r²SCAN run on Cs6OBr4 (R-3c) finished: ρ = 3.921 g/cm3, mean NN distance = 3.174 Å, lattice constant a = 13.77 Å, lattice parameter c = 17.54 Å, average distance from the Cs site to its first coordination shell = 2.891 Å
GGA-PBEsol run on platinum(II) fluoride (P42/mnm) finished: electronic density of states near the Fermi level (within about 0.2 eV) = 0.744 states/eV per atom
GGA-PBEsol run on ScPb2NbO6 (Amm2) finished: harmonic average of the effective mass of holes over crystal directions = 0.612 m_0
GGA-PBEsol run on Rb2MnF6 (Fm-3m) finished: volume = 16.8 Å^3/atom [experimental value: volume 16.64 Å³/atom (diffraction)]
LDA run on Se (Pmma), -1.2% biaxial strain in the (100) plane finished: volume = 21.2 Å^3/atom [experimental value: unstrained Se (P21/c): volume 30.13 Å³/atom (diffraction)]
PBE+D3(BJ) run on ReVS3Te (P3m1) finished: calculated bandgap = 0.00 eV
r²SCAN run on MnP-type platinum monogermanide finished: calculated bandgap = 0.00 eV [experimental value: band gap 0 eV (B31, a metal, no gap)]
GGA-PBE run on RuRh (C2), at 16 GPa finished: electronic density of states near the Fermi level (within about 0.2 eV) = 0.894 states/eV per atom
GGA-PBE run on ZrSiC2 (Cm), -2% uniaxial strain along [001] finished: maximum distance from Si to its first-shell neighbors = 2.023 Å, average transverse strain = 0.375 %
GGA-PBE run on Na8Li3InPb4 (P-6m2) finished: heat of formation = -0.14 eV/atom
MACE-MPA-0 (machine-learned potential) run on CsCl-type NiMn finished: volume = 12.6 Å^3/atom [experimental value: volume 13.23 Å³/atom (diffraction)]
rVV10 run on Bi2InSbS6 (R3m) finished: heat of formation = -0.49 eV/atom
LDA run on Sr2Br3I (P-6m2) finished: calculated direct gap Eg,dir = 2.925 eV
r²SCAN run on WMoRh6 (P-6m2) finished: volume = 14.2 Å^3/atom
rev-vdW-DF2 run on copper(I) gallium oxide (R3m) finished: volume = 12.2 Å^3/atom [experimental value: CuGaO2 (R-3m): volume 11.32 Å³/atom (diffraction)]
PBE+D3(BJ) run on MgSnO2 (P4mm) finished: calculated direct gap Eg,dir = 1.925 eV